DFT results

According to PBEsol, zincblende mercury selenide [F-43m] (remark: without LO-TO splitting) has an ω_max(Γ) of 125 cm⁻¹. In the lab, it shows a highest zone-centre phonon of 132 cm⁻¹ (far-infrared reflectivity).
According to PBE, Li4GaBSb2 [R-3m] (at 1.5 GPa) has a volume of 16.6 Å3/atom.
At the PBE+D3(BJ) level, zirconium tetrachloride [P2/c] shows a unit-cell edge length a of 6.325 Å, a b-axis lattice constant of 7.407 Å, a c-axis lattice parameter of 6.208 Å, a mass density of 2.809 g/cm^3, an average nearest-neighbor distance ⟨d_NN⟩ of 2.395 Å and a β angle of the conventional unit cell of 108.7 °. In the lab, it shows a = 6.361, b = 7.407, c = 6.256 Å (X-ray diffraction, on the paper's own axes) and a density of 2.8 g/cm³ (monoclinic).
At the PBE level, ScCu2InO4 [P-3m1] (+1% uniaxial strain along [1-100]) shows a unit-cell edge length a of 3.325 Å, a c-axis lattice parameter of 11.56 Å, a mass density of 5.299 g/cm^3, an average nearest-neighbor distance ⟨d_NN⟩ of 1.927 Å, a shortest bond length from Sc to its first coordination sphere of 2.152 Å and a longest Sc–neighbour distance in the first coordination sphere of 2.165 Å.
At the PBE level, a sheet of WTe2 (+1.5% uniaxial strain along a shortest lattice vector) shows an E_vac − E_CBM of 3.71 eV.
According to PBEsol, B7N4P3 [R3m] (+1.5% equibiaxial strain in (0001)) has a unit-cell edge length a of 2.884 Å, a c-axis lattice parameter of 49.15 Å, a mass density of 3.161 g/cm^3, an average nearest-neighbor distance ⟨d_NN⟩ of 1.661 Å, a shortest bond length from P to its first coordination sphere of 1.828 Å and a longest P–neighbour distance in the first coordination sphere of 1.962 Å.
According to SevenNet-l3i5 (machine-learned potential), CsYO2 [P63/mmc] (at 1.5 GPa) has a volume of 18.6 Å3/atom.
According to PET-OMAD-S (machine-learned potential), La2MoO6 [I-42m] has a volume of 16.9 Å3/atom. When it is measured, the volume is 14.85 Å³/atom (diffraction).
At the PBE level, LaIn2Sn [P4/mmm] (+1% equibiaxial strain in (110)) shows a volume of 28.0 Å3/atom.
At the MACE-MPA-0 (machine-learned potential) level, Ga2AlBAs4 [Pm] (+0.75% uniaxial strain along [100]) shows a volume of 21.1 Å3/atom.
According to GW (G0W0@PBE), strontium zirconate [R3m] (cell parameters taken from SrTiO3) has a theoretical electronic band gap of 5.49 eV.
At the PBE0 level, Al3As2Sb [P3m1] shows a theoretical min. direct gap of 1.986 eV.
At the PBEsol level, Cs2AgAlF6 [Fm-3m] shows a Poisson's ratio (Hill) of 0.391, a longitudinal wave speed c_L in a polycrystal of 3.618 km s⁻¹, a transverse acoustic velocity v_T in polycrystalline form of 1.529 km s⁻¹ and a θ_D from the mean sound velocity of 203.6 K.
At the PBE level, Fe2Pt3Ni3 [P-4m2] shows a mean density of states in a window of roughly ±0.2 eV centred on E_F of 0.860 states/eV per atom, a spin polarisation near the Fermi level of -58.56 % and a maximum local spin moment of 3.095 μ_B.
At the r²SCAN level, a sheet of germanium disulfide (uniaxial ΔL/L_0 = +3% along the in-plane direction orthogonal to a shortest lattice vector) shows a valence band maximum below the vacuum level of 5.96 eV.
At the PET-OMat-S (machine-learned potential) level, cubic cesium tin bromide ([110] axis strained uniaxially by -1%) shows a lowest zone-center optical phonon frequency (negative if imaginary) of 13.44 cm⁻¹.